GaIn4AsSb4 (space group Imm2) by PET-MAD-S 1.6 (machine-learned potential) -> Voigt–Reuss–Hill shear modulus 23.40 GPa, Young's modulus E in the Hill approximation 60.02 GPa, Voigt-Reuss-Hill Poisson ratio ν_VRH 0.282, empirical Vickers hardness estimate 3.533 GPa, polycrystalline longitudinal elastic wave velocity v_l 3.714 km s⁻¹, speed of sound (shear waves, polycrystal) 2.045 km s⁻¹
In2CuAgTe2S2 (space group Fmm2) by PET-MAD-S 1.6 (machine-learned potential) -> Voigt–Reuss–Hill shear modulus 16.44 GPa, Young's modulus E in the Hill approximation 44.62 GPa, highest Gamma-point phonon wavenumber of the calculated cell 280.5 cm^-1, energy relative to the composition-weighted average of AgCuIn2S4 and AgCuIn2Te4 in their I-42m forms 35.48 meV/atom, Voigt-Reuss-Hill Poisson ratio ν_VRH 0.357, polycrystalline longitudinal elastic wave velocity v_l 3.660 km s⁻¹
chalcopyrite GaAgSe2 (space group I-42d) by MACE-MPA-0 (machine-learned potential) -> Voigt–Reuss–Hill shear modulus 15.76 GPa, Young's modulus E in the Hill approximation 42.46 GPa, C11 63.93 GPa, C12 42.49 GPa, C13 38.68 GPa, C33 52.46 GPa [lab value: C11 = 80.1 GPa (inelastic neutron scattering), C12 = 51.6 GPa (inelastic neutron scattering), C13 = 52.6 GPa (inelastic neutron scattering), C33 = 70.7 GPa (inelastic neutron scattering)]
CdHg4Se2Te3 (space group I-4m2) by PBEsol -> Voigt–Reuss–Hill shear modulus 13.62 GPa, Young's modulus E in the Hill approximation 37.11 GPa, C11 69.49 GPa, C12 27.03 GPa, C13 39.65 GPa, C33 54.26 GPa
intermetallic Ag3Cu7 (space group R-3m) by EAM (force field) -> Voigt–Reuss–Hill shear modulus 28.73 GPa, Young's modulus E in the Hill approximation 79.45 GPa, C11 148.1 GPa, C12 85.75 GPa, C13 86.69 GPa, C33 216.5 GPa
Mo2SSe2Te (space group Cm) by PET-OMAD-S+D3(BJ) (machine-learned potential) -> Voigt–Reuss–Hill shear modulus 42.30 GPa, Young's modulus E in the Hill approximation 105.4 GPa, Voigt-Reuss-Hill Poisson ratio ν_VRH 0.245
In3As2Sb (space group Cmc21) by MACE-MPA-0 (machine-learned potential) -> Voigt–Reuss–Hill shear modulus 19.41 GPa, Young's modulus E in the Hill approximation 51.09 GPa, Voigt-Reuss-Hill Poisson ratio ν_VRH 0.316, empirical Vickers hardness estimate 2.930 GPa, polycrystalline longitudinal elastic wave velocity v_l 3.666 km s⁻¹, speed of sound (shear waves, polycrystal) 1.901 km s⁻¹
Ta8V3Mo (space group I4mm) by MACE-MPA-0 (machine-learned potential) -> Voigt–Reuss–Hill shear modulus 43.64 GPa, Young's modulus E in the Hill approximation 122.2 GPa, highest Gamma-point phonon wavenumber of the calculated cell 195.4 cm^-1, energy relative to the composition-weighted average of Ta2Mo and Ta2V in their P4/mmm forms -0.184 meV/atom, Voigt-Reuss-Hill Poisson ratio ν_VRH 0.400, polycrystalline longitudinal elastic wave velocity v_l 4.325 km s⁻¹
ordered Ba0.5Ca0.5As (space group P-6m2) by PBEsol -> Voigt–Reuss–Hill shear modulus 24.08 GPa, Young's modulus E in the Hill approximation 60.87 GPa, C11 72.79 GPa, C12 34.23 GPa, C13 24.41 GPa, C33 75.25 GPa
gallium tantalum niobium oxide Ga4Ta3NbO16 (space group C2) by MACE-MPA-0 (machine-learned potential) -> Voigt–Reuss–Hill shear modulus 76.69 GPa, Young's modulus E in the Hill approximation 201.8 GPa, highest Gamma-point phonon wavenumber of the calculated cell 791.6 cm^-1, energy relative to the composition-weighted average of GaTaO4 and GaNbO4 in their P2/c forms -0.631 meV/atom, Voigt-Reuss-Hill Poisson ratio ν_VRH 0.316, polycrystalline longitudinal elastic wave velocity v_l 6.224 km s⁻¹
Ag4Hg2Ge2TeS3Se4 (space group P1) by PET-OMat-S+D3(BJ) (machine-learned potential) -> Voigt–Reuss–Hill shear modulus 12.88 GPa, Young's modulus E in the Hill approximation 35.28 GPa, highest Gamma-point phonon wavenumber of the calculated cell 352.6 cm^-1, energy relative to the composition-weighted average of Ag2HgGeS2Se2 and Ag2HgGeTe2Se2 in their C2 forms 8.632 meV/atom, Voigt-Reuss-Hill Poisson ratio ν_VRH 0.369, polycrystalline longitudinal elastic wave velocity v_l 3.159 km s⁻¹
francium lithium arsenide FrLi2As (space group Pmmn) by PET-MAD-S 1.6 (machine-learned potential) -> Voigt–Reuss–Hill shear modulus 9.57 GPa, Young's modulus E in the Hill approximation 24.65 GPa, Voigt-Reuss-Hill Poisson ratio ν_VRH 0.287, polycrystalline longitudinal elastic wave velocity v_l 2.612 km s⁻¹, speed of sound (shear waves, polycrystal) 1.428 km s⁻¹, Debye temperature from elastic constants 156.9 K
intermetallic PdAuSnBi (space group P3m1) by PET-MAD-S 1.6 (machine-learned potential) -> Voigt–Reuss–Hill shear modulus 13.95 GPa, Young's modulus E in the Hill approximation 39.50 GPa, C11 89.65 GPa, C12 70.57 GPa, C13 65.18 GPa, C33 123.6 GPa
Sc6Y2Sb7As (space group Imm2) by SevenNet-l3i5 (machine-learned potential) -> Voigt–Reuss–Hill shear modulus 25.62 GPa, Young's modulus E in the Hill approximation 67.54 GPa, highest Gamma-point phonon wavenumber of the calculated cell 207.7 cm^-1, energy relative to the composition-weighted average of YSc3Sb4 and YSc3As4 in their Cmmm forms 10.49 meV/atom, Voigt-Reuss-Hill Poisson ratio ν_VRH 0.318, polycrystalline longitudinal elastic wave velocity v_l 4.192 km s⁻¹
Al5PSb2As2 (space group Cm) by PET-MAD-S 1.6 (machine-learned potential) -> Voigt–Reuss–Hill shear modulus 35.54 GPa, Young's modulus E in the Hill approximation 89.34 GPa, highest Gamma-point phonon wavenumber of the calculated cell 407.0 cm^-1, energy relative to the composition-weighted average of Al5PAs4 and Al5PSb4 in their Imm2 forms 22.27 meV/atom, Voigt-Reuss-Hill Poisson ratio ν_VRH 0.257, empirical Vickers hardness estimate 5.366 GPa
SbP3 (space group R3) by PBEsol -> Voigt–Reuss–Hill shear modulus 17.86 GPa, Young's modulus E in the Hill approximation 46.56 GPa, C11 72.37 GPa, C12 37.11 GPa, C13 27.49 GPa, C33 43.39 GPa
SrMgZnF6 (space group P312) by BEEF-vdW -> Voigt–Reuss–Hill shear modulus 28.49 GPa, Young's modulus E in the Hill approximation 74.47 GPa, highest Gamma-point phonon wavenumber of the calculated cell 422.1 cm^-1, Voigt-Reuss-Hill Poisson ratio ν_VRH 0.307, polycrystalline longitudinal elastic wave velocity v_l 5.306 km s⁻¹, speed of sound (shear waves, polycrystal) 2.801 km s⁻¹
HfCu2Se2S (space group P21/m) by PET-MAD-S 1.6 (machine-learned potential) -> Voigt–Reuss–Hill shear modulus 26.39 GPa, Young's modulus E in the Hill approximation 67.18 GPa, highest Gamma-point phonon wavenumber of the calculated cell 372.0 cm^-1, energy relative to the composition-weighted average of Cu2HfS3 and Cu2HfSe3 in their P21/m forms -5.555 meV/atom, Voigt-Reuss-Hill Poisson ratio ν_VRH 0.273, polycrystalline longitudinal elastic wave velocity v_l 3.522 km s⁻¹
intermetallic Sc5Co4Cu (space group P4/mmm) by SevenNet-l3i5 (machine-learned potential) -> Voigt–Reuss–Hill shear modulus 29.22 GPa, Young's modulus E in the Hill approximation 80.78 GPa, C11 172.9 GPa, C12 84.80 GPa, C13 89.29 GPa, C33 156.8 GPa
AlHgCdCuS4 (space group I-4) by HSE06 (remark: doubtful: the differences between the cells may be largely numerical noise or rounding) -> Voigt–Reuss–Hill shear modulus 24.66 GPa, Young's modulus E in the Hill approximation 64.14 GPa, C11 96.92 GPa, C12 65.87 GPa, C13 42.00 GPa, C33 47.66 GPa
SnGe4Si (space group Cm) by MACE-MPA-0 (machine-learned potential) -> Voigt–Reuss–Hill shear modulus 32.63 GPa, Young's modulus E in the Hill approximation 84.18 GPa, Voigt-Reuss-Hill Poisson ratio ν_VRH 0.290, empirical Vickers hardness estimate 4.927 GPa, polycrystalline longitudinal elastic wave velocity v_l 4.725 km s⁻¹, speed of sound (shear waves, polycrystal) 2.570 km s⁻¹
intermetallic TaAg3Pt5 (space group Imm2) by PET-OMAD-S (machine-learned potential) -> Voigt–Reuss–Hill shear modulus 68.22 GPa, Young's modulus E in the Hill approximation 184.2 GPa, highest Gamma-point phonon wavenumber of the calculated cell 189.6 cm^-1, Voigt-Reuss-Hill Poisson ratio ν_VRH 0.350, polycrystalline longitudinal elastic wave velocity v_l 4.113 km s⁻¹, speed of sound (shear waves, polycrystal) 1.975 km s⁻¹
Ga5N2P2As (space group Imm2) by PBEsol -> Voigt–Reuss–Hill shear modulus 59.71 GPa, Young's modulus E in the Hill approximation 151.2 GPa, Voigt-Reuss-Hill Poisson ratio ν_VRH 0.266, empirical Vickers hardness estimate 9.017 GPa, polycrystalline longitudinal elastic wave velocity v_l 6.033 km s⁻¹
Ga2TeSe4 (space group I4/m) by PET-OMAD-S (machine-learned potential) -> Voigt–Reuss–Hill shear modulus 22.96 GPa, Young's modulus E in the Hill approximation 52.17 GPa, C11 50.04 GPa, C12 -0.61 GPa, C13 11.64 GPa, C33 80.83 GPa
MgCd2Zn3Se6 (space group Cm) by PBEsol -> Voigt–Reuss–Hill shear modulus 19.94 GPa, Young's modulus E in the Hill approximation 53.51 GPa, Voigt-Reuss-Hill Poisson ratio ν_VRH 0.342
strontium manganese iridium phosphide SrMnIrP2 (space group I-4m2) by MACE-MPA-0 (machine-learned potential) -> Voigt–Reuss–Hill shear modulus 35.16 GPa, Young's modulus E in the Hill approximation 90.33 GPa, C11 167.7 GPa, C12 34.52 GPa, C13 52.31 GPa, C33 67.59 GPa
cesium rubidium gold antimonide Cs3Rb2AuSb2 (space group R-3m) by PET-OMAD-S (machine-learned potential) -> Voigt–Reuss–Hill shear modulus 7.25 GPa, Young's modulus E in the Hill approximation 18.76 GPa, C11 28.42 GPa, C12 12.02 GPa, C13 4.66 GPa, C33 36.85 GPa
Sc5SiSeS4 (space group C2/m) by MACE-MPA-0 (machine-learned potential) -> Voigt–Reuss–Hill shear modulus 50.38 GPa, Young's modulus E in the Hill approximation 121.5 GPa, highest Gamma-point phonon wavenumber of the calculated cell 351.2 cm^-1, energy relative to the composition-weighted average of Sc5SiSe5 and Sc5SiS5 in their C2/m forms -2.466 meV/atom, Voigt-Reuss-Hill Poisson ratio ν_VRH 0.206, polycrystalline longitudinal elastic wave velocity v_l 6.276 km s⁻¹
intermetallic TaNi5 (space group P2/m) by SevenNet-0 (machine-learned potential) -> Voigt–Reuss–Hill shear modulus 64.87 GPa, Young's modulus E in the Hill approximation 177.6 GPa, Voigt-Reuss-Hill Poisson ratio ν_VRH 0.369, polycrystalline longitudinal elastic wave velocity v_l 5.276 km s⁻¹, speed of sound (shear waves, polycrystal) 2.407 km s⁻¹, Debye temperature from elastic constants 355.5 K
ZnMgGeO4 (space group Imma) by rigid-ion Morse (force field) -> Voigt–Reuss–Hill shear modulus 87.95 GPa, Young's modulus E in the Hill approximation 226.3 GPa, highest Gamma-point phonon wavenumber of the calculated cell 883.4 cm^-1, energy relative to the composition-weighted average of Mg2GeO4 and Zn2GeO4 in their Fd-3m forms 1.143 meV/atom, Voigt-Reuss-Hill Poisson ratio ν_VRH 0.286, polycrystalline longitudinal elastic wave velocity v_l 7.473 km s⁻¹
ordered SrSe0.75Te0.25 (space group I4/mmm) by r²SCAN -> Voigt–Reuss–Hill shear modulus 27.50 GPa, Young's modulus E in the Hill approximation 67.62 GPa, C11 96.16 GPa, C12 13.79 GPa, C13 14.19 GPa, C33 98.15 GPa
HfZr3NbN5 (space group I4mm) by PBEsol -> Voigt–Reuss–Hill shear modulus 160.1 GPa, Young's modulus E in the Hill approximation 403.9 GPa, C11 494.3 GPa, C12 248.2 GPa, C13 116.7 GPa, C33 590.3 GPa